Cd3SSe2 (I-4m2, no. 119) by PBE+D3(BJ) => computed widest band gap in the vicinity of the Fermi level 0.685 eV, computed energy of the lowest unoccupied state relative to the highest occupied state 0.685 eV
PtPdNi2Si2Ge2 (Pm, no. 6) by PBEsol => ρ_calc 9.240 g/cm³, average distance from each atom to its closest neighbor 2.346 Å, lattice constant a 5.418 Å, cell parameter along the b axis 3.480 Å, lattice parameter c 5.913 Å, β (conventional cell) 90.12 degrees
C54 TiSi2, (001) surface plane, film thickness 8.5 Å by PBEsol => electronic DOS in a window of about ±0.2 eV centered on the Fermi energy 0.777 states/eV per atom
α-SnO (P4/nmm, no. 129), 2D sheet, 3L by rev-vdW-DF2 => computed bandgap energy 0.7 eV; vs experiment: SnO (P4/nmm): optical gap 4.2 eV (nanostructure, 1 layer, electron energy-loss onset)
Sn4Se5S3 (Cm), sheet, 3 layers by HSE06@PBE => computed bandgap energy 1.4 eV
HfGe5N8 (I-4, no. 82), neutral H interstitial defect (H(i)), 28-atom supercell, referenced to the pure elements by PBEsol => energy of formation 0.9 eV
TaMoC2 (P-6m2, no. 187) by LDA => electronic DOS in a window of about ±0.2 eV centered on the Fermi energy 0.491 states/eV per atom, ⟨vF⟩ 3.745 10⁵ m/s, VRH shear modulus G 195.0 GPa, Hill-averaged Young's modulus 493.7 GPa, C11 579.9 GPa, C12 234.6 GPa
WSSe (Cm, no. 8), 2D sheet, 2L by PET-OMat-S+D3(BJ) (machine-learned potential) => energy of cleavage 0.5 J/m²
AlCu (R-3m), (11-20) surface, 5.5 Å film by LDA (remark: doubtful: it includes the strain energy of another functional's geometry) => γ_surf 1.4 J/m²
Al5GaTe3Se3, sheet by PET-OMat-S (machine-learned potential) => formation energy from the elements -0.5 eV atom⁻¹
CuO (P42/mmc), (101) surface, 10.1 Å film by PBE+D3(BJ) => electron work function 5.0 eV; vs experiment: CuO (C2/c): work function 5.34 eV (photoelectric threshold of semiconductor, surface possibly not fully clean)
Ge, (001) surface plane, H-terminated 10.0 Å slab by rSCAN => CBM depth below vacuum 3.5 eV
AuSn4 (C2/c, no. 15), neutral H interstitial defect (H(i)), 30-atom supercell, referenced to the pure elements by r²SCAN+SOC (remark: doubtful: it includes the strain energy of another functional's geometry) => energy of formation 0.7 eV
ordered In0.6Ga0.4P0.6Sb0.1As0.3 (Pm, no. 6) by rSCAN (remark: doubtful: it includes the strain energy of another functional's geometry) => formation energy from the elements -0.3 eV atom⁻¹
TaWSi4 (Cmmm, no. 65) by PBEsol => electronic DOS in a window of about ±0.4 eV centered on the Fermi energy 0.255 states/eV per atom
LiTaO3 (R-3c, no. 167) by PBEsol => volume per atom 11 A^3/atom; vs experiment: LiTaO3 (R3c): volume 10.57 Å³/atom (293 K, diffraction)
InBAl2Sb3P (Amm2) by SevenNet-0 (machine-learned potential) => volume per atom 25 A^3/atom
nadorite (PbSbO2Cl), (100) surface plane, film thickness 11.4 Å by PBEsol (remark: doubtful: it includes the strain energy of another functional's geometry) => γ_surf 0.7 J/m²
Ag4GeCS6 (Cm, no. 8), (010) surface plane, film thickness 5.9 Å by PBE => CBM depth below vacuum 4.6 eV
Ni by PBEsol => volume per atom 10 A^3/atom; vs experiment: volume 10.94 Å³/atom (diffraction)
Hf3WO8 (P1, no. 1) by SevenNet-0 (machine-learned potential) => volume per atom 12 A^3/atom
rhombohedral GaF3, neutral F self-interstitial (F(i)), cell size N_atoms = 32 by HSE06@PBE (remark: doubtful) => computed widest band gap in the vicinity of the Fermi level 4.544 eV; vs experiment: undoped GaF3 (R-3c): band gap 9.8 eV
Sb2Se2Te (R3m), sheet, 2 layers by r²SCAN+D3(BJ) (remark: doubtful) => ionization potential (IP) 5.6 eV
ordered In0.5Ga0.5N (C2/m, no. 12) by HSE06@PBE => computed bandgap energy 1.3 eV; vs experiment: In0.5Ga0.5N (alloy, wurtzite, P63mc): band gap 1.75 eV (film, 295 K, optical absorption)